Computed values

According to PBE+rVV10L, delta1-MoN has a calculated band gap of 0.0 eV. Experiment gives MoN (P63mc) a band gap of 0 eV (a metal, no gap).